Calculated properties

compound  space group  system  theory  remark  volume [Å³ per atom]  observed
ordered Y₃Sc₀.₅In₀.₅N₄  P2/m  +1.6% axial strain in the [100] direction  PET-OMat-S (machine-learned potential)  -  14  -
WCu3  Fm-3m  -  r2SCAN-L  -  13  -
MoNbTe₄  Amm2  -  r2SCAN+rVV10  -  26  -
SrV2O4  Cmcm  -  PET-OMat-S (machine-learned potential)  -  12  -
VNaF₃  Imma  -  r2SCAN  -  13  -
SbSe₂  C2/m  -  r2SCAN+D3(BJ)  -  27  -
CoRuV₆  Pm3̄  -  PET-OMat-S (machine-learned potential)  -  13  -
ZnPo  Fm-3m  -  GAM  -  30  ZnPo (F-43m): volume 31.39 Å³/atom (diffraction)
Zn₂BeSSe₂  Imm2  -  HSE06  -  20  -
Cu₃K₂RbAs₂  R3̄m  -  PBEsol  -  24  -
C₂₆H₁₂Br₄GaS₁₄  P2₁/m  under biaxial strain of +0.8% in the (001) plane  HSE06+D3(BJ)  -  16  unstrained C26H12Br4GaS14 (P21/m): volume 16.26 Å³/atom (298 K, diffraction)
Ni₃S  C2/m  under an applied pressure of 10 GPa  PET-OMAD-S (machine-learned potential)  -  11  -
PtTiIr₂Ca₄N₄  Fmmm  -  PET-OMat-S (machine-learned potential)  -  17  -
GaEr₃O  Pm3̄m  -  MACE-MPA-0 (machine-learned potential)  -  20  -
Ru₃VNbSi₂  R3m  under biaxial strain of +3% in the (0001) plane  SevenNet-0 (machine-learned potential)  -  15  -
ordered In₀.₃₇₅Al₀.₆₂₅As₀.₃₇₅Sb₀.₆₂₅  R3m  -  PBEsol  -  29  -
Nb₃Si₂  P4/mbm  under biaxial strain of -2% in the (110) plane  r2SCAN  -  15  -
KCN  Cc  under an applied pressure of 1.5 GPa  r2SCAN  -  21  -
RuVMo2N2  Amm2  -  HSE06  -  11  -
Rh₅VNb₄  P4/mmm  under biaxial strain of -0.75% in the (001) plane  PET-OMat-S (machine-learned potential)  -  15  -
CrIrPd6  P4/mmm  -  PBEsol  doubtful  14  -
ordered In₀.₆Al₀.₂Ga₀.₂P₀.₄As₀.₆  Pm  -2.4% axial strain in the [001] direction  PBEsol  -  25  -
RuZrSi  Pnma  -  r2SCAN  -  16  RuZrSi (P-62m): volume 15.78 Å³/atom (diffraction)
SnAuMn₂S₄  I4̄2m  -  PBEsol  -  22  -
CsCl-type RuV  -  under an applied pressure of 12 GPa  vdW-DF-cx  -  13  RuV (Pm-3m) at ambient pressure: volume 13.50 Å³/atom (diffraction)
CrMn₂GeS₆  R3  +1.5% axial strain in the [0001] direction  PBEsol  -  16  -
InZr₂N  P6₃/mmc  under biaxial strain of -0.8% in the (0001) plane  r2SCAN  -  17  -
AgMg₂EuSi  I4mm  -  PBEsol  -  22  -
CoBa₂B₂O₆  R3̄m  under biaxial strain of +3.6% in the (0001) plane  r2SCAN  -  13  -
Al₇P₂As₃Sb₂  R3m  -  PET-OMat-S (machine-learned potential)  -  24  -
Pt₂Mo  Immm  under an applied pressure of 12 GPa  PBEsol  -  14  Pt2Mo (Immm) at ambient pressure: volume 14.77 Å³/atom (diffraction)
CsAsH₄  C2  -  PBEsol  -  19  -